Formula	Symmetry	System	Theory	Remark	Result	measured
rhombohedral antimony	R-3m	+2% biaxial strain in the (0001) plane, other dimensions held	GGA-PBEsol	-	lowest q = 0 optical phonon frequency ν$_{opt}$ (minus sign if imaginary) 83.53 cm-1	-
NaLi2Cr6O12	P-3	-	PBE+U	-	mean atomic volume 10.0 Å3/atom	-
PdPt$_{3}$Ge$_{2}$Si$_{2}$	Pm	-1.2% biaxial strain in the (001) plane	GGA-PBE	-	mean atomic volume 15.9 Å3/atom	-
GeSiC$_{2}$	R3m	+1% biaxial strain in the (11-20) plane, other dimensions held	GGA-PBEsol	-	E$_{strain}$ 3.532 meV per atom; ⟨σ$_{∥}$⟩ (tension positive) 5.120 GPa	-
Li8PbGeO8	Amm2	-	r²SCAN	doubtful	orientationally averaged effective hole mass (harmonic average) 1.373 m_e	-
VP2O7	P21	-2.4% biaxial strain in the (100) plane	GGA-PBE	-	a-axis length 4.922 Å; lattice constant b 7.916 Å; c lattice constant 6.719 Å; crystallographic density D$_{x}$ 2.959 g/cm^3; mean nearest-neighbour distance 1.569 Å; shortest P nearest-neighbour distance 1.517 Å	VP2O7 (P21): a = 4.772, b = 7.871, c = 6.862 Å (powder, diffraction, on the paper's own axes)
barium aluminum tantalate	Fm-3m	-	MACE-MPA-0+D3(BJ) (machine-learned potential)	-	incompressibility 170 GPa	-
phosphorus pentaselenide	Fdd2	+2.4% biaxial strain in the (100) plane, other dimensions held	HSE	-	computed smallest direct gap 1.359 eV	-